{"compound": "stannite BeCu₂SnSe₄", "method": "HSE06", "computed VBM–CBM gap [eV]": 0.62}
{"compound": "2H-vanadium(IV) telluride", "method": "LDA", "remark": "without LO-TO splitting", "highest phonon wavenumber at q = 0 (without LO–TO splitting) [cm⁻¹]": 296}
{"compound": "rhombohedral InGa₄P₂As₃", "space_group": "R3m, No. 160", "system": "biaxially strained by +1.2% in the (0001) plane", "method": "r²SCAN+rVV10+SOC", "mean atomic volume [Å^3/atom]": 23.0}
{"compound": "InGaB3P5", "space_group": "Cm", "system": "on the lattice of InGaB3As5", "method": "HSE06", "computed min. direct gap [eV]": 1.395}
{"compound": "NaCl-type magnesium selenide", "method": "TASK", "computed min. direct gap [eV]": 4.983, "lab value": "MgSe (zinc blende, F-43m): band gap = 4.05 eV (300 K)"}
{"compound": "orthorhombic GeSiO₄", "space_group": "P222₁, No. 17", "method": "HSE06", "mass density [g/cc]": 2.893, "avg. NN distance rNN [Å]": 1.656, "a-axis lattice constant [Å]": 5.033, "lattice parameter b [Å]": 7.524, "cell length c [Å]": 4.993, "mean distance d_avg of the 4 nearest atoms from the Ge site [Å]": 1.731}
{"compound": "rhombohedral MgSnBr₆", "space_group": "R3̄, No. 148", "system": "+3% biaxial strain in (0001), no Poisson relaxation", "method": "HISS+SOC", "computed min. direct gap [eV]": 2.655, "strain energy [meV/atom]": 6.469, "average in-plane stress (tensile positive) [GPa]": 1.093}
{"compound": "MnP-type nickel monogermanide", "system": "-3% [010] uniaxial strain", "method": "r2SCAN", "remark": "doubtful", "strain energy [meV/atom]": 3.090}
{"compound": "rhombohedral Mg₂Ga₂O₅", "space_group": "R3m, No. 160", "method": "HSE12", "remark": "doubtful", "orientationally averaged effective hole mass (harmonic average) [m_0]": 2.348}
{"compound": "orthorhombic CaAg₄P₂", "space_group": "Cmmm, No. 65", "system": "external pressure of 5 GPa", "method": "HSE06", "lowest Γ-point phonon frequency excluding acoustic modes (imaginary reported as negative) [cm⁻¹]": 77.39}
{"compound": "tetragonal HfAg₂", "space_group": "P4/nmm, No. 129", "method": "BLYP", "mean atomic volume [Å^3/atom]": 20.5}
{"compound": "monoclinic La₂Ga₂Te₃Se", "space_group": "Pm, No. 6", "method": "PET-OMat-S (machine-learned potential)", "polycrystalline transverse sound velocity [km s⁻¹]": 2.176, "Debye temperature (elastic) [K]": 235.2}
{"compound": "monoclinic Ca₂LaTaO₆", "space_group": "C2/m, No. 12", "method": "HLE16", "orientationally averaged effective hole mass (harmonic average) [m_0]": 2.871}
{"compound": "Sc4PdPt3Zn2", "space_group": "Cm", "method": "r2SCAN", "mean atomic volume [Å^3/atom]": 18.0}
{"compound": "fluorite-type PtIn₂", "system": "biaxially strained by +2.4% in the (111) plane", "method": "PET-OMAD-S (machine-learned potential)", "mean atomic volume [Å^3/atom]": 22.0, "lab value": "unstrained PtIn2 (Fm-3m): volume = 21.37 Å³/atom (diffraction)"}
{"compound": "tetragonal TiMoCu", "space_group": "P4/nmm, No. 129", "system": "+1.5% biaxial strain in (100), no Poisson relaxation", "method": "r2SCAN", "electronic DOS in a window of about ±0.2 eV centered on the Fermi energy [states/eV per atom]": 0.501, "orientationally averaged unscreened plasma frequency [eV]": 4.439, "orientationally averaged ρλ figure of merit [10⁻¹⁶ Ω m²]": 12.10, "strain energy [meV/atom]": 8.449, "average in-plane stress (tensile positive) [GPa]": 5.876}
{"compound": "tetragonal K₂MnF₂Cl₄", "space_group": "I4/mmm, No. 139", "method": "PBEsol", "net magnetization [μB per atom]": 0.33}
{"compound": "AuCd-type MoIr", "method": "MACE-MPA-0 (machine-learned potential)", "mean atomic volume [Å^3/atom]": 14.9, "lab value": "volume = 14.64 Å³/atom (diffraction)"}
{"compound": "kesterite CZGS", "space_group": "I4̄, No. 82", "system": "biaxially strained by +3% in the (110) plane", "method": "PBE0-1/3", "computed min. direct gap [eV]": 3.178, "lab value": "unstrained Cu2ZnGeS4 (I-4): band gap = 2.25 eV (single crystal, spectroscopic ellipsometry at room temperature)"}
{"compound": "Nb2GaC MAX phase", "space_group": "P63/mmc", "system": "+2.4% biaxial strain in the (10-10) plane", "method": "GAM", "mean atomic volume [Å^3/atom]": 14.7}
{"compound": "rhombohedral TiZrC₂", "space_group": "R3̄m, No. 166", "method": "PBEsol", "remark": "without LO-TO splitting", "highest phonon wavenumber at q = 0 (without LO–TO splitting) [cm⁻¹]": 686}
{"compound": "delafossite PdCoO₂", "space_group": "R3̄m, No. 166", "system": "+1.5% [11̄00] uniaxial strain", "method": "PBEsol", "mean atomic volume [Å^3/atom]": 10.2}
{"compound": "orthorhombic Zn₅S₄Se", "space_group": "Imm2, No. 44", "method": "PBEsol", "average electron effective mass [m_0]": 0.15}
{"compound": "hexagonal LiAgSe", "space_group": "P6₃/mmc, No. 194", "method": "r2SCAN", "formation energy [eV per atom]": -0.64}